double perovskite Ba2MnWO6: calculated and measured properties

Curie-Weiss temperature
- calculated, r2SCAN+U: -51 K
- experiment: -64 K (double perovskite)
- experiment: -63 K (from the magnetic susceptibility, on a powder)